Simulation summary

PBE run on Bi2Te3, 2D sheet, +1% biaxial strain in its plane finished: calculated minimum direct band gap = 1.187 eV
r2SCAN run on LaNbO4 (P-4m2) finished: calculated minimum direct band gap = 2.421 eV [expt.: LaNbO4 (C2/c): optical gap 4.35 eV (from a fit that allows for excitons, at an unstated temperature, by diffuse reflectance, on a powder)]